In the lab, GaN (P63mc) shows a volume of 11.52 Å³/atom (diffraction).
Q: What does PET-OMAD-S (machine-learned potential) give for GaN (gallium mononitride)?
A: The volume is 11.4 Å³/atom.

Q: What does PBEsol give for orthorhombic HfTaNbN$_3$ (space group Imm2, no. 44) (at a pressure of 16 GPa)?
A: The volume is 10.3 Å³/atom.

Q: What does PBE give for hexagonal CoNi$_2$Cu (space group P$\bar{6}$m2, no. 187)?
A: The volume is 11.1 Å³/atom.

Q: What does MACE-MPA-0 (machine-learned potential) give for Co2Pt3Si10 (space group I4/mmm)?
A: The volume is 15.0 Å³/atom.